Calculated properties

When orthorhombic Ge$_{2}$SSe (Pmn2$_{1}$) (biaxial ε$_{∥}$ = +0.8%, (010) plane) is calculated with rev-vdW-DF2, the cell parameter a is 3.816 Å, the b-axis length is 10.73 Å, the length of lattice vector c is 4.388 Å, the calculated density is 4.737 g/cc, the average nearest-neighbor distance ⟨d$_{NN}$⟩ is 2.518 Å and the distance from selenium to the closest atom in its first coordination shell is 2.590 Å.

When SnSO4 (Pnma) is measured, a = 8.799, b = 5.319, c = 7.115 Å (diffraction, on the paper's own axes) and the density is 4.18 g/cm³ (given as specific gravity). When SnSO4 (Pnma) is calculated with PBEsol, the cell parameter a is 8.678 Å, the b-axis length is 5.418 Å, the length of lattice vector c is 7.090 Å, the calculated density is 4.279 g/cc and the average nearest-neighbor distance ⟨d$_{NN}$⟩ is 1.617 Å.

We ran PBEsol on monoclinic SnSi$_{7}$C$_{8}$ (Cm) (biaxial ε$_{∥}$ = -1%, (001) plane) and found that its cell parameter a is 13.55 Å, its b-axis length is 3.106 Å, its length of lattice vector c is 10.42 Å, its calculated density is 3.963 g/cc, its average nearest-neighbor distance ⟨d$_{NN}$⟩ is 1.886 Å and its distance from tin to the closest atom in its first coordination shell is 2.074 Å.

We ran PBEsol on monoclinic LaScHf$_{2}$O$_{7}$ (C2) (+1.6% strain applied along the [010] axis) and found that its cell parameter a is 6.864 Å, its b-axis length is 9.292 Å, its length of lattice vector c is 5.452 Å, its calculated density is 6.298 g/cc, its average nearest-neighbor distance ⟨d$_{NN}$⟩ is 2.007 Å and its distance from oxygen to the closest atom in its first coordination shell is 1.954 Å.

We ran PBEsol on Mg2Cd2Te3Se (C2) (-1% biaxial strain in the (001) plane) and found that its cell parameter a is 14.06 Å, its b-axis length is 6.281 Å, its length of lattice vector c is 6.418 Å, its calculated density is 4.809 g/cc, its average nearest-neighbor distance ⟨d$_{NN}$⟩ is 2.670 Å and its distance from selenium to the closest atom in its first coordination shell is 2.572 Å.

In experiments on unstrained Cu2O (Pn-3m), a = 4.27 Å. In experiments on unstrained Cu2O (cuprite, Pn-3m), the density is 6.15 g/cm³ (from specific gravity). We ran PBEsol on cuprite Cu$_{2}$O (-1.5% strain applied along the [111] axis) and found that its cell parameter a is 4.248 Å, its calculated density is 6.200 g/cc, its average nearest-neighbor distance ⟨d$_{NN}$⟩ is 1.839 Å, its distance from oxygen to the closest atom in its first coordination shell is 1.839 Å, its largest O–ligand distance in the first coordination shell is 1.840 Å and its ⟨ε$_{⊥}$⟩ is 0.724 %.

We ran PBEsol on orthorhombic MgZn$_{3}$O$_{4}$ (Amm2) (-2% strain applied along the [100] axis) and found that its cell parameter a is 3.198 Å, its b-axis length is 7.871 Å, its length of lattice vector c is 7.860 Å, its calculated density is 4.774 g/cc, its average nearest-neighbor distance ⟨d$_{NN}$⟩ is 1.940 Å and its distance from zinc to the closest atom in its first coordination shell is 1.937 Å.

We ran r2SCAN on TaNb3C4 (Pmmm) (+3% uniaxial strain along [001]) and found that its cell parameter a is 3.138 Å, its b-axis length is 4.453 Å, its length of lattice vector c is 6.523 Å, its calculated density is 9.250 g/cc, its average nearest-neighbor distance ⟨d$_{NN}$⟩ is 2.226 Å and its distance from niobium to the closest atom in its first coordination shell is 2.226 Å.

When a two-dimensional (2D) nanosheet of PtSeTe is calculated with PBE+D3(BJ), the cell parameter a is 3.907 Å, the average nearest-neighbor distance ⟨d$_{NN}$⟩ is 2.608 Å, the thickness t measured between outermost atomic centres is 12.76 Å, the distance from platinum to the closest atom in its first coordination shell is 2.587 Å and the largest Pt–ligand distance in the first coordination shell is 2.648 Å.

Experimentally, SiC (moissanite, hexagonal, Z = 6, P63mc) has a density of 3.218 g/cm³. We ran rev-vdW-DF2 on SiC (R-3m) and found that its cell parameter a is 2.905 Å, its length of lattice vector c is 37.09 Å, its calculated density is 2.948 g/cc, its average nearest-neighbor distance ⟨d$_{NN}$⟩ is 1.814 Å and its minimum pair distance r$_{min}$ around Si sites is 1.808 Å.

We ran PBE on rhombohedral Hf$_{2}$CSi (R$\bar{3}$m) (at a pressure of 8 GPa) and found that its cell parameter a is 3.247 Å, its length of lattice vector c is 19.63 Å, its calculated density is 11.04 g/cc, its average nearest-neighbor distance ⟨d$_{NN}$⟩ is 2.382 Å, its distance from hafnium to the closest atom in its first coordination shell is 2.259 Å and its largest Hf–ligand distance in the first coordination shell is 2.259 Å.

Measurements on CsCNS (Pnma) find a = 7.978, b = 6.332, c = 8.332 Å (diffraction, on the paper's own axes) and a density of 2.98 g/cm³ (orthorhombic). We ran PBEsol on CsCNS (Pnma) and found that its cell parameter a is 7.942 Å, its b-axis length is 6.244 Å, its length of lattice vector c is 8.264 Å, its calculated density is 3.095 g/cc, its average nearest-neighbor distance ⟨d$_{NN}$⟩ is 1.785 Å and its distance from carbon to the closest atom in its first coordination shell is 1.192 Å.